First-principles data

| Formula | Symmetry | System | Method | Remark | Result | measured |
|---|---|---|---|---|---|---|
| orthorhombic LaTeBr | Pmmn, no. 59 | - | HSE06 | - | theoretical lowest direct bandgap 2.72 eV | - |
| ZnPd(CN)4 | I-4m2 | - | r2SCAN | without LO-TO splitting | highest Γ-point phonon frequency 2276 cm⁻¹ | - |
| WOBr4 | I4 | start: r²SCAN | GW (G0W0 from r2SCAN) | - | theoretical bandgap energy 2.2 eV | - |
| CaMg2Ag | Cmcm | wavelength: 350, thickness: 10 | PBEsol | - | CIE 1976 colour parameter b* -5; chroma 6; planar-surface α_s 22 %; luminous transmittance in daylight (10 nm film) 29 %; spectral bandwidth of optical hyperbolicity 0.00 eV; polarised reflectance contrast ΔR at 350 nm 10 points | - |
| orthorhombic HgSr2F6 | Immm, no. 71 | - | r2SCAN | - | E_f -3.4 eV/atom | - |
| trigonal NbTaSe2Cl2 | P3m1, no. 156 | - | r2SCAN+D4 | - | theoretical lowest direct bandgap 1.29 eV | - |
| SrRu2P2 | I4/mmm | - | r2SCAN | - | phonon-limited resistivity at 300 K along the most conductive direction (r2SCAN) 22.21 μΩ·cm; ρ_max/ρ_min over crystal directions in r2SCAN 1.13; ρ_ph(77 K) from Ziman's formula with r2SCAN 3.45 μΩ·cm; phonon-limited (1/ρ)(dρ/dT) at T = 300 K from r2SCAN 0.38 % per K; τ_Drude(300 K) 14.7 fs; r2SCAN plasma frequency 3.80 eV | - |
| NaSnF3 | R3c | - | r2SCAN | - | net spin moment 0.0 Bohr magnetons per atom | - |
| orthorhombic WTeO5 | Pmm2, no. 25 | - | r2SCAN | - | atomic volume 15 Å³/atom | - |
| rhombohedral Hf2CN | R-3m, no. 166 | - | PBEsol | - | resistivity ρ at 300 K 10 μΩ·cm | - |
| NaSbS2 | P4122 | - | HSE06 | - | net spin moment 0.0 Bohr magnetons per atom | - |
| monoclinic Er2BaSi3O10 | P21/m, no. 11 | - | r2SCAN, of the electrons alone, at long wavelengths | - | refr. index 1.747; birefringence 0.026 | - |
| trigonal MoAs2Te2 | P3m1, no. 156 | - | r2SCAN+D4 | - | average electron effective mass 0.87 mₑ | - |
| hexagonal SnNaBr3 | P63, no. 173 | - | r2SCAN+rVV10 | - | ε(0) 18 | - |
| BaSrPd | P213 | - | r2SCAN+rVV10 | - | E_f -0.4 eV/atom | - |
| Tl2PdCl4 | P4/mmm | - | r2SCAN | without LO-TO splitting | highest Γ-point phonon frequency 314 cm⁻¹ | highest zone-centre phonon 325.5 cm⁻¹ (powder, far-infrared absorption) |
| trigonal Zn2CaAs2 | P-3m1, no. 164 | - | r2SCAN | - | electron density-of-states effective mass 0.40 mₑ; lightest principal electron mass 0.13 mₑ; electron effective mass in the heaviest direction 3.70 mₑ; energy separation to the next conduction band at the CBM 0.69 eV; DOS effective mass m_d* for holes 0.63 mₑ; m_h* along the lightest direction 0.28 mₑ | - |
| Tl2BaF4 | I4/mmm | - | an optimally tuned hybrid (PBE-based, with a spin-orbit correction) | - | theoretical lowest direct band gap minus fundamental band gap from the optimally tuned hybrid 0.51 eV | - |
| tetragonal PaLuO4 | I41/amd, no. 141 | without spin polarization | r2SCAN | - | E_f -4.0 eV/atom | - |
| monoclinic Zn2H4C(CO3)2 | Cm, no. 8 | element: C | r2SCAN | - | average screening contribution to the C 1s shift 1.82 eV | - |
| ScTi4CN4 | R-3m | - | r2SCAN | - | atomic volume 10 Å³/atom | - |
| orthorhombic TaCuO2F2 | Cmcm, no. 63 | - | r2SCAN+rVV10 | - | mass per unit volume 6.85 g/cc; atomisation energy per atom 5.90 eV/atom | - |
| Cu2HgI4 | I-4 | gap: HSE06, wavelength: 589, thickness: 500 | an independent-particle absorption spectrum (r2SCAN+D4, shifted to HSE06's gap) | - | theoretical absorption onset offset E_onset − E_g 0.02 eV; spread of the absorption onset energy E_onset between polarisations 0.04 eV; α at λ = 589 nm 5.49 per μm; theoretical maximum solar cell efficiency for a film 500 nm thick 27.4 %; index of refraction at 589 nm 2.79; optical birefringence at 589 nm 0.057 | Cu2HgI4 (I-42m): refractive index 2.168 (film, at 1064 nm) |
| Lu2SbHO2 | Fmm2 | - | HSE06 | - | theoretical bandgap energy 0.0 eV | - |